When GaAlPBi (space group P3m1) is calculated with LDA, the theoretical bandgap is 0.00 eV.

We ran GFN1-xTB (tight binding) on Ga3InP3Sb (space group Amm2) and found that its volume per atom is 24.4 Å³/atom.

We ran r2SCAN+SOC on PtTi3Hf2 (space group R-3m) and found that its average DOS within approximately ±0.2 eV of the Fermi level is 1.224 states/eV per atom.

We ran HSE06 on VHf2Se4Te2 (space group P3m1) and found that its theoretical bandgap is 0.00 eV.

We ran r2SCAN+rVV10 on Al5GaSb6 (space group P-4m2) and found that its volume per atom is 29.2 Å³/atom.

We ran MACE-MPA-0 (machine-learned potential) on ordered K0.5Na0.25Li0.25CuSe (space group C2/m) and found that its bulk modulus B is 32 GPa.

When Ga2Ba2O5 (space group C2/m) is calculated with PET-OMAD-S (machine-learned potential), the volume per atom is 14.9 Å³/atom.

When YInSc3N5 (space group R3m) is calculated with PBEsol, the minimum optical phonon frequency ω_min at the Γ point (imaginary modes negative) is 89.76 1/cm.

We ran GW (G0W0 from HSE06) on delafossite AgAlO2 (space group R-3m) (-1.5% biaxial strain in the (10-10) plane) and found that its theoretical bandgap is 3.43 eV. As measured, unstrained AgAlO2 (3-layer polytype, R-3m) has a band gap of 3.2 eV (powder, diffuse reflectance).

We ran HSE06 on corundum-type vanadium sesquioxide (space group R-3c) (+2.4% uniaxial strain along [0001]) and found that its highest spin magnetic moment among all atomic sites is 1.676 μ_B, its elastic strain energy is 4.922 meV/atom and its uniaxial stress (+ tensile, − compressive) is 6.497 GPa. Measurements on unstrained V2O3 (R-3c) find an ordered moment of 1.2 μB (for V).

When SnCd2MgO4 (space group R3m) is calculated with HSE06 (remark: doubtful: it includes the strain energy of another functional's geometry), the formation energy per atom is -1.28 eV/atom.

When SnHfS4 (space group P3m1) (+3% uniaxial strain along [1-100]) is calculated with HSE06+D3, the theoretical lowest direct bandgap is 2.658 eV, the elastic strain energy is 7.948 meV/atom and the uniaxial stress (+ tensile, − compressive) is 3.690 GPa.

When ordered Ga0.5Al0.5N (space group P3m1) is calculated with PBEsol, the volume per atom is 10.9 Å³/atom.

When LuAgS2 (space group C2) is calculated with PBEsol, the formation energy per atom is -1.32 eV/atom.

We ran SOGGA on YScInGa (space group F-43m) (remark: without LO-TO splitting) and found that its highest phonon wavenumber at q = 0 (without LO–TO splitting) is 188 1/cm.

When PdCaBr5 (space group C2/c) is calculated with PBEsol, the bulk modulus B is 19 GPa.